Calculated properties

According to DFT (r2SCAN), HgSbP [Cm] (+0.8% uniaxial strain along [010]) has an average DOS within approximately ±0.2 eV of the Fermi level of 0.093 states/eV per atom. At the HISS level, ordered Zr0.5Ti0.5GeSb [P4mm] shows an average DOS within approximately ±0.2 eV of the Fermi level of 0.302 states/eV per atom. At the r²SCAN+SOC level, TiPb2S3Se3 [P3m1] shows an average DOS within approximately ±0.2 eV of the Fermi level of 0.135 states/eV per atom. At the DFT (r2SCAN) level, Hf4NiZn [Cmmm] shows an average DOS within approximately ±0.2 eV of the Fermi level of 0.539 states/eV per atom. According to OFR2, CaLaPdCu [Amm2] has an average DOS within approximately ±0.2 eV of the Fermi level of 0.695 states/eV per atom and a Fermi-surface average of vF of 3.766 10⁵ m/s. At the DFT (r2SCAN) level, D019 Fe3Ga [P63/mmc] (+1.6% uniaxial strain along [0001]) shows an average DOS within approximately ±0.2 eV of the Fermi level of 0.566 states/eV per atom, a spin polarization near EF of -34.50 %, a max. atomic spin moment ms of 2.633 Bohr magnetons, an E(ε) − E(0) of 2.680 meV atom⁻¹ and a uniaxial stress σ (positive in tension) of 4.198 GPa. When unstrained Fe3Ga (Fm-3m) is measured, the ordered moment is 2.5 μB (for Fe). According to r²SCAN+rVV10+SOC, TaAl [P2_1/m] has an average DOS within approximately ±0.2 eV of the Fermi level of 0.420 states/eV per atom and a Fermi-surface average of vF of 4.476 10⁵ m/s. At the rSCAN level, L12 AuAg3 [Pm-3m] (remark: doubtful) shows an average DOS within approximately ±0.2 eV of the Fermi level of 0.291 states/eV per atom and a Fermi-surface average of vF of 11.30 10⁵ m/s. At the HSEsol level, Ag2In [Cm] shows an average DOS within approximately ±0.2 eV of the Fermi level of 0.228 states/eV per atom. At the MS-PBEl level, NiAlGe [F-43m] (+1.6% uniaxial strain along [110]) shows an average DOS within approximately ±0.2 eV of the Fermi level of 0.335 states/eV per atom, a Fermi-surface average of vF of 9.039 10⁵ m/s, an E(ε) − E(0) of 1.535 meV atom⁻¹ and a uniaxial stress σ (positive in tension) of 2.213 GPa. According to DFT (r2SCAN), Sn2GeSi5 [P3m1] (+0.8% biaxial strain in the (0001) plane) has an average DOS within approximately ±0.2 eV of the Fermi level of 0.046 states/eV per atom, an E(ε) − E(0) of 1.615 meV atom⁻¹ and a ⟨σ∥⟩ (tension positive) of 1.366 GPa. At the DFT (r2SCAN) level, ordered Ga0.375Al0.625 [Cmmm] shows an average DOS within approximately ±0.2 eV of the Fermi level of 0.369 states/eV per atom. At the hybrid DFT (HSE06) level, Pt5InSi [P4/mmm] shows an average DOS within approximately ±0.2 eV of the Fermi level of 0.334 states/eV per atom. According to MS-B86bl, NaReCl6 [R-3] has an average DOS within approximately ±0.2 eV of the Fermi level of 0.604 states/eV per atom, a spin polarization near EF of 100 % and a max. atomic spin moment ms of 1.631 Bohr magnetons. At the N12 level, BaCu [Cmcm] shows an average DOS within approximately ±0.2 eV of the Fermi level of 0.720 states/eV per atom and a Fermi-surface average of vF of 4.143 10⁵ m/s. At the hybrid DFT (HSE06) level, RuPt3Ni2 [P3m1] (lattice fixed to that of RuCo3Ni2) shows an average DOS within approximately ±0.2 eV of the Fermi level of 0.472 states/eV per atom, a spin polarization near EF of -9.41 % and a max. atomic spin moment ms of 1.228 Bohr magnetons.